First-principles data

crystal; symmetry; system; method; cell volume per atom [Å³ per atom]; measured
C₃Se₈; P-1, no. 2; -; HSE06+D3; 25; -
Rb2TeO2F4; I4/m; -; r²SCAN; 19; -
TlSeS; P21/c; at 1.5 GPa; rev-vdW-DF2; 26; -
FeGa; Pm-3m, no. 221; -; PBEsol; 12; FeGa (R-3m): volume 13.33 Å³/atom (diffraction)
3R-Lu₂CCl₂; -; -; PET-MAD-S 1.6+D3(BJ) (machine-learned potential); 20; -
TcCs₂FCl₅; I4mm, no. 107; -; r2SCAN+SOC; 30; -
Rh₄MnNb₅; P4/mmm, no. 123; -; PET-OMat-S (machine-learned potential); 16; -
Sc2Se2Te; Immm; +1% biaxial strain in the (001) plane; PET-OMat-S (machine-learned potential); 28; -